[GGA-PBEsol] ZnSnAl4O8 [C2/m]: formation energy = -2.31 eV/atom
[revTPSS] SrMgS₂ [P4/mmm] (remark: doubtful: it includes the strain energy of another functional's geometry): formation energy = -1.72 eV/atom
[r²SCAN] CoFePt₆ [I4/mmm] (remark: doubtful: it includes the strain energy of another functional's geometry): formation energy = -0.20 eV/atom
[GGA-PBE] Fe₂MnNi [P2/m] (remark: not the ground state): formation energy = 0.10 eV/atom
[rVV10] Cd2TeSe [P4mm]: formation energy = -0.36 eV/atom
[GGA-PBEsol] Hf₂TaNbN₄ [P6̄m2], ordered P6̄m2 structure with 20% unlike-atom pairs: formation energy = -1.61 eV/atom
[rVV10] CdGe₂SnO₅ [P3m1]: formation energy = -1.10 eV/atom
[GGA-PBEsol] InAl₂As₃ [P3m1]: formation energy = -0.33 eV/atom
[GGA-PBEsol] Pb5S2SeTe2 [I4mm] (remark: doubtful: it includes the strain energy of another functional's geometry): formation energy = -0.41 eV/atom
[PET-OMat-S (machine-learned potential)] FeNiCl4 [C2/m] (remark: doubtful: it includes the strain energy of another functional's geometry): formation energy = -0.84 eV/atom
[GGA-PBEsol] CuScO2 [P-6m2]: formation energy = -2.10 eV/atom
[r²SCAN] Sc2TaNbO8 [C2]: formation energy = -3.42 eV/atom
[RPBE] Ta2Se5 [C2/m] (remark: doubtful: it relaxed to a cell whose proportions differ from the given one's by over 8%): formation energy = -0.43 eV/atom
[GGA-PBEsol] Zn₇S₄Se₃ [R3m], ordered R3m structure with 43% unlike-atom pairs: formation energy = -0.74 eV/atom
[vdW-DF2] CoNi₂Cl₆, 2D sheet: formation energy = -0.92 eV/atom
[WC] NaLiAl₂O₄ [Pc] (remark: doubtful: it includes the strain energy of another functional's geometry): formation energy = -2.68 eV/atom
[PW91] L21 MnNi₂In: formation energy = -0.09 eV/atom; vs experiment: formation enthalpy -97.99 kJ/mol (298 K, direct reaction calorimetry)
[PET-OMat-S (machine-learned potential)] SbAlPAs [Pmn2₁]: formation energy = -0.08 eV/atom
[r²SCAN+rVV10] ZrWS₄ [P6̄m2] (remark: doubtful: it includes the strain energy of another functional's geometry): formation energy = -1.20 eV/atom
[PBEsol+D3] Ga₄Se₃S [P6̄m2] (remark: doubtful: it includes the strain energy of another functional's geometry): formation energy = -0.64 eV/atom
[r²SCAN] K₂TaBiO₆ [P4/mmm]: formation energy = -2.08 eV/atom
[GGA-PBEsol] Ca3AlN3 [P4/mmm]: formation energy = -0.89 eV/atom
[rVV10] PbSi₁₁ [P3m1] (remark: doubtful: it includes the strain energy of another functional's geometry): formation energy = 0.16 eV/atom
[GGA-PBEsol] RuCo₂Si₆ [P3̄m1]: formation energy = -0.49 eV/atom
[GGA-PBEsol] KNbO₃ (potassium niobate) [C2/m]: formation energy = -2.51 eV/atom; vs experiment: KNbO3 (orthorhombic perovskite, Amm2): formation enthalpy -1336 kJ/mol (powder, 298 K, oxide melt solution calorimetry with thermochemical cycle)
[rSCAN] Al₄AsSb₃ [P3m1] (remark: doubtful: it includes the strain energy of another functional's geometry): formation energy = -0.32 eV/atom
[MS2] Sn₅Ge₂Si₅ [Pmm2] (remark: doubtful: it includes the strain energy of another functional's geometry): formation energy = 0.15 eV/atom
[GGA-PBEsol] AuAg₂In₂ [Aea2]: formation energy = 0.03 eV/atom
[GGA-PBE] HfSiC₂ [P3m1] (remark: doubtful: it includes the strain energy of another functional's geometry): formation energy = -0.12 eV/atom
[r²SCAN+D3(BJ)] rock-salt SrO [Fm-3m]: formation energy = -3.03 eV/atom; vs experiment: formation enthalpy -592 kJ/mol, or -3.068 eV/atom (298 K, Kubaschewski thermochemical tables)
[DFT-LDA] B3 hafnium nitride: formation energy = -1.81 eV/atom; vs experiment: HfN (cubic, Fm-3m): formation enthalpy -369 kJ/mol (298 K)
[optB88-vdW] Ni₂AuSn [Fm3̄m]: formation energy = -0.04 eV/atom